Compound  Symmetry  Case  Theory  Remark  Result  experiment
CuAu-ordered CuInSe2  -  +2% [001] uniaxial strain  PET-OMat-S (machine-learned potential)  -  atomic volume 25.5 A^3/atom  unstrained CuInSe2 (I-42d): volume = 24.24 Å³/atom (diffraction)
ordered W0.125Mo0.875N  No. 10  +3% [100] uniaxial strain  DFT (r2SCAN)  -  D(E) averaged from about 0.4 eV below to about 0.4 eV above E_F 0.395 states/eV per atom  -
CoAgAl  No. 156  ε_biax = +2.4% in the (0001) plane, all other strains zero  CHGNet 0.3.0 (machine-learned potential)  -  E_strain 15.67 meV per atom; average in-plane stress (tensile positive) 6.595 GPa  -
Bi2Te2Se  -  2D sheet, +1.6% in-plane biaxial strain  DFT (PBEsol)  without LO-TO splitting  maximum zone-center phonon frequency (no LO-TO splitting) 154 1/cm  -
In2GaAsSb2  No. 156  -  DFT-LDA  doubtful  elastic stiffness c44 24.35 GPa; polycrystalline Poisson's ratio ν (Hill average) 0.289; empirically predicted hardness H_V 3.901 GPa; polycrystalline longitudinal sound velocity 3.893 km s⁻¹; transverse elastic wave velocity in the polycrystal 2.119 km s⁻¹; θ_D^el 227.2 K  -
BiMn2VO7  Cm  -  WC  -  net magnetization 0.73 μB per atom  -
FeO  No. 225  strained +3.38% in shear between [110] and [001]  DFT (r2SCAN)  -  D(E) averaged from about 0.2 eV below to about 0.2 eV above E_F 0.610 states/eV per atom; average Fermi velocity 3.190 10⁵ m/s; spin polarization near the Fermi level -99.93 %; maximum local spin moment 3.678 Bohr magnetons; E_strain 1.477 meV per atom; τ_shear 1.495 GPa  FeO (Fm-3m): ordered moment = 4.03 μB (for Fe, for the composition Fe₀.₉₉O, at 8 K, by neutron diffraction, on a powder)
K2AuInI6  No. 123  -  DFT (PBE)  -  theoretical density 4.528 g/cm3; mean NN distance 3.147 Å; length of lattice vector a 5.922 Å; unit-cell edge length c 12.04 Å; average distance from the K site to its 12 nearest neighbors 4.228 Å  -